Simulation summary

## tetragonal Sc3CoIn2 (#123)
PBEsol results
net magnetization: 0.06 μB per atom

## rhombohedral MoRu4Co (#146), (0001) plane strained biaxially by +1.6%, remaining dimensions unchanged
HSE06 results
density of states within about 0.2 eV of the Fermi energy: 0.912 states/eV per atom
ΔE vs. the undeformed cell: 15.42 meV/atom
⟨σ∥⟩ (tension positive): 11.27 GPa

## monoclinic scandium(III) phosphate (#14)
PET-MAD-S 1.6+D3(BJ) (machine-learned potential) results
lowest optical-branch frequency at the BZ center (negative for an imaginary mode): 74.97 cm-1

## hexagonal Ni3In2Sn (#191)
PBEsol results
remark: without LO-TO splitting
ω_max(Γ): 255 cm-1

## tetragonal SrZnAsF (#129), same cell size and shape as BaZnAsF
r²SCAN+rVV10 results
calculated Eg: 0.97 eV

## monoclinic silver tetrachloroaurate (#15), biaxial ε∥ = +1%, (001) plane
r²SCAN+D3(BJ)-ATM+SOC results
volume per atom: 24.8 Å³ per atom
measured: unstrained AgAuCl4 (C2/c): volume 24.88 Å³/atom (diffraction)

## tetragonal CuAgGa2Se4 (#82)
PBEsol results
volume per atom: 22.9 Å³ per atom

## tetragonal AgMg2GaS4 (#121)
PBEsol results
static dielectric constant ε0: 7.9

## tetragonal cadmium diphosphide (#98)
SOGGA results
volume per atom: 21.3 Å³ per atom
measured: CdP2 (Pna21): volume 23.07 Å³/atom (diffraction)

## monoclinic Cs2K2Cd4AsP3 (#8), under 2 GPa
r2SCAN results
calculated smallest valence-to-conduction band gap at the same k-point: 0.742 eV

## monoclinic HgSnZn2Te4 (#12)
PBEsol results
formation enthalpy: -0.19 eV/atom

## cubic trihafnium tetranitride, uniaxial [110] strain of -3%
r2SCAN results
remark: without LO-TO splitting
ω_max(Γ): 713 cm-1

## orthorhombic In4AlSbP4 (#44)
BEEF-vdW results
me*: 0.04 m₀

## rhombohedral Mg2BiS (#166)
HSE06 results
K0: 58 GPa

## hexagonal V4C2AsSe (#187)
PBEsol results
single-crystal elastic constant C33: 335.1 GPa
single-crystal elastic constant C44: 139.5 GPa
polycrystalline Poisson's ratio ν (Hill average): 0.264
isotropic aggregate VP: 7.341 km/s
vt (polycrystal): 4.156 km/s
elastic-constant Debye temperature TD: 606.7 K

## ZrSi (Fm-3m)
PBEsol results
K0: 121 GPa